With PBEsol, we obtain for GeZnO2 (space group P3m1) (remark: without LO-TO splitting) a maximum zone-center phonon frequency (no LO-TO splitting) of 540 cm-1.
Calculations on B1 InN (-0.75% strain applied along the [001] axis) with r2SCAN (remark: without LO-TO splitting) yield a maximum zone-center phonon frequency (no LO-TO splitting) of 313 cm-1. As measured, InN (F-43m) has a highest zone-centre phonon of 457 cm⁻¹ (film, Raman scattering).
Calculations on MnCoF4 (space group Cmmm) with CHGNet 0.3.0 (machine-learned potential) (remark: without LO-TO splitting) yield a maximum zone-center phonon frequency (no LO-TO splitting) of 375 cm-1.
Calculations on InAl3P2As2 (space group Pmm2) with PBE (remark: without LO-TO splitting) yield a maximum zone-center phonon frequency (no LO-TO splitting) of 419 cm-1.
Calculations on SrNbSbS6 (space group P312) with MACE-MPA-0 (machine-learned potential) (remark: without LO-TO splitting) yield a maximum zone-center phonon frequency (no LO-TO splitting) of 322 cm-1.
With MACE-MPA-0 (machine-learned potential), we obtain for AlInO3 (space group R3c) (-4.5% strain along the [11-20] axis, no transverse cell relaxation) (remark: without LO-TO splitting) a maximum zone-center phonon frequency (no LO-TO splitting) of 709 cm-1.
Calculations on YGa2 (space group P6/mmm) (+1.5% strain applied along the [0001] axis) with MACE-MPA-0 (machine-learned potential) (remark: without LO-TO splitting) yield a maximum zone-center phonon frequency (no LO-TO splitting) of 259 cm-1.
Calculations on YSc2InN4 (space group I-4m2) with PET-OMAD-S (machine-learned potential) (remark: without LO-TO splitting) yield a maximum zone-center phonon frequency (no LO-TO splitting) of 514 cm-1.
With PBEsol, we obtain for YTlS2 (space group P63/mmc) (remark: without LO-TO splitting) a maximum zone-center phonon frequency (no LO-TO splitting) of 303 cm-1.
With PBE, we obtain for TiTaN2 (space group P-3m1) (remark: without LO-TO splitting) a maximum zone-center phonon frequency (no LO-TO splitting) of 521 cm-1.
With PBEsol, we obtain for rock-salt InP (remark: without LO-TO splitting) a maximum zone-center phonon frequency (no LO-TO splitting) of 169 cm-1. In experiments on InP (zinc blende (B3), F-43m), the highest zone-centre phonon is 306.9 cm⁻¹ (confocal micro-Raman).
With WC, we obtain for CaMgAsI (space group Pmm2) (remark: without LO-TO splitting) a maximum zone-center phonon frequency (no LO-TO splitting) of 343 cm-1.
Calculations on a sheet of MoWTe4 (+1.5% biaxial strain in its plane) with Stillinger-Weber (force field) (remark: without LO-TO splitting) yield a maximum zone-center phonon frequency (no LO-TO splitting) of 316 cm-1.
With MACE-MPA-0 (machine-learned potential), we obtain for CdZnTe2 (space group R3m) (biaxially strained by -1.5% in the (0001) plane) (remark: without LO-TO splitting) a maximum zone-center phonon frequency (no LO-TO splitting) of 160 cm-1.
With PET-OMAD-S+D3(BJ) (machine-learned potential), we obtain for TiAsCl (space group P3m1) (biaxially strained by +1% in the (0001) plane) (remark: without LO-TO splitting) a maximum zone-center phonon frequency (no LO-TO splitting) of 303 cm-1.
With PET-OMat-S+D3(BJ) (machine-learned potential), we obtain for Zr2S3Se (space group P3m1) (remark: without LO-TO splitting) a maximum zone-center phonon frequency (no LO-TO splitting) of 340 cm-1.
Calculations on ZrTaMn (space group Imma) with SevenNet-0 (machine-learned potential) (remark: doubtful: it relaxed to a cell whose proportions differ from the given one's by over 8%; without LO-TO splitting) yield a maximum zone-center phonon frequency (no LO-TO splitting) of 226 cm-1.
With PBEsol, we obtain for YAl3N4 (space group P3m1) (remark: without LO-TO splitting) a maximum zone-center phonon frequency (no LO-TO splitting) of 804 cm-1.
Calculations on Al3AsSb2 (space group P3m1) with PET-MAD-S 1.6+D3(BJ) (machine-learned potential) (remark: without LO-TO splitting) yield a maximum zone-center phonon frequency (no LO-TO splitting) of 361 cm-1.
With r2SCAN, we obtain for zinc-blende AlP (space group F-43m) (+2.25% (001) biaxial strain, out-of-plane dimension fixed) (remark: without LO-TO splitting) a maximum zone-center phonon frequency (no LO-TO splitting) of 416 cm-1. Measurements on unstrained AlP (F-43m) find a zone-centre TO phonon of 54.3 meV.
Calculations on Ca2Ti2MnO8 (space group C2/m) (biaxially strained by +1% in the (001) plane) with PBEsol (remark: without LO-TO splitting) yield a maximum zone-center phonon frequency (no LO-TO splitting) of 666 cm-1.
With r2SCAN, we obtain for CdGa2O4 spinel (remark: without LO-TO splitting) a maximum zone-center phonon frequency (no LO-TO splitting) of 721 cm-1.
With r2SCAN, we obtain for full-Heusler TaFe2Al (remark: without LO-TO splitting) a maximum zone-center phonon frequency (no LO-TO splitting) of 349 cm-1.
Calculations on FeZn3C4 (space group Immm) with SevenNet-0 (machine-learned potential) (remark: doubtful: it relaxed to a cell whose proportions differ from the given one's by over 8%; without LO-TO splitting) yield a maximum zone-center phonon frequency (no LO-TO splitting) of 1498 cm-1.
With GFN1-xTB (tight binding), we obtain for a 2D sheet of WMoS4 (in-plane strain: +0.75%, biaxial) (remark: without LO-TO splitting) a maximum zone-center phonon frequency (no LO-TO splitting) of 428 cm-1.
With PET-MAD-S 1.6 (machine-learned potential), we obtain for W3MoO12 (space group P4mm) (remark: without LO-TO splitting) a maximum zone-center phonon frequency (no LO-TO splitting) of 1020 cm-1.
With PET-OMat-S (machine-learned potential), we obtain for Ti2Nb4C3 (space group P-3m1) (remark: without LO-TO splitting) a maximum zone-center phonon frequency (no LO-TO splitting) of 614 cm-1.
With rev-vdW-DF2, we obtain for BN (space group P-6m2) (+1% biaxial strain in the (0001) plane) (remark: without LO-TO splitting) a maximum zone-center phonon frequency (no LO-TO splitting) of 1291 cm-1. Experiment gives unstrained BN (hexagonal layered (h-BN), P63/mmc) a highest zone-centre phonon of 1365 cm⁻¹ (powder, Raman spectroscopy).
Calculations on Ti12Zn2TlSn (space group P-6m2) with PBEsol (remark: without LO-TO splitting) yield a maximum zone-center phonon frequency (no LO-TO splitting) of 272 cm-1.
With PBE+D3(BJ), we obtain for CdSnS2 (space group R3m) (-0.75% strain applied along the [1-100] axis) (remark: without LO-TO splitting) a maximum zone-center phonon frequency (no LO-TO splitting) of 299 cm-1.
With PET-OMat-S (machine-learned potential), we obtain for IrNi7Si8 (space group Cm) (remark: without LO-TO splitting) a maximum zone-center phonon frequency (no LO-TO splitting) of 430 cm-1.
With SevenNet-0 (machine-learned potential), we obtain for Ir3Ni3Cd8 (space group C2/m) (remark: without LO-TO splitting) a maximum zone-center phonon frequency (no LO-TO splitting) of 196 cm-1.